DFT results

HgZn3STe3 [R3m] / PET-OMAD-S+D3(BJ) (machine-learned potential) / K0 55 GPa
Ti3MoW2Ge2Si [Amm2] / DFT-PBEsol / K0 196 GPa
intermetallic NiCu2Sn4 [C2/m] / PET-OMat-S (machine-learned potential) / K0 79 GPa
In2Al4N3P3 [P3m1] / DFT-PBEsol / K0 107 GPa
HgBe7S5Se3 [P3m1] / DFT-PBEsol / K0 83 GPa
alpha-quartz SiO2 [P3221] / DFT-PBEsol / K0 30 GPa; vs expt.: bulk modulus 38 GPa (trigonal, polycrystal, 293 K)
intermetallic Ag7Pt [Fm-3m] / PET-OMAD-S (machine-learned potential) / K0 133 GPa
CsCu2BiCl6 [R-3] / SevenNet-0 (machine-learned potential) / K0 13 GPa
CuHg2AlSe4 (copper mercury aluminum selenide) [I-4] / DFT-PBEsol / K0 61 GPa
intermetallic HfTiNi2W2 [Imm2] / PET-OMat-S (machine-learned potential) / K0 184 GPa
intermetallic CuAg [P6/mmm] / SOGGA / K0 111 GPa
hexagonal close-packed K / DFT-PBEsol / K0 4 GPa; vs expt.: K (Im-3m): bulk modulus 3.4 GPa (from measured elastic constants)
RbAgGaF6 [C2] / DFT-PBEsol / K0 29 GPa
Al7As6Sb [R3m] / DFT-PBEsol / K0 69 GPa
LaHfAs2 (lanthanum hafnium arsenide) [R-3m] / DFT-PBEsol / K0 100 GPa
LaAlTa2O8 [Imm2] / DFT-HSE06 / K0 158 GPa
SiSn [Pmma] / DFT-PBEsol / K0 60 GPa
intermetallic Sc4Pd3PtZn2 [Cm] / DFT-PBEsol / K0 122 GPa
ScSn2TaO6 (scandium tin tantalum oxide) [Amm2] / DFT-PBEsol / K0 113 GPa
Cs2RbKH4 (cesium rubidium potassium hydride) [Cmmm] / DFT-PBEsol / K0 11 GPa
Cs4Mg2Zn2As3P [Fmm2] / PET-MAD-S 1.6 (machine-learned potential) / K0 24 GPa
intermetallic TaTi2Mo9 [Immm] / PET-OMat-S (machine-learned potential) / K0 222 GPa
intermetallic Ti3Zn [P6_3/mmc] / DFT-PBEsol / K0 120 GPa
AgNiTe2 (silver nickel telluride) [R-3m] / SevenNet-l3i5 (machine-learned potential) / K0 66 GPa
Rb2AuCuS2 (rubidium gold copper sulfide) [C2/m] / PET-OMAD-S (machine-learned potential) / K0 17 GPa
Rb2LaYO4 (rubidium lanthanum yttrium oxide) [P2/m] / DFT-PBEsol / K0 79 GPa
LaScP [I4/mmm] / DFT-r2SCAN / K0 75 GPa
Sr2Pb2Ge2Sb3As [Cm] / DFT-PBEsol / K0 41 GPa
Al3Rh3Ni2PdZn3 [Imm2] / MACE-MPA-0 (machine-learned potential) (remark: doubtful: the cell is unstable against strain in DFT) / K0 168 GPa
intermetallic BaLaPt2Bi2 [P-3m1] / DFT-HSE06 / K0 65 GPa
Ge4S5O3 [P1] / DFT-HSE06 / K0 21 GPa
CaAuSi (calcium gold silicide) [P4/nmm] / DFT-HSE06 / K0 64 GPa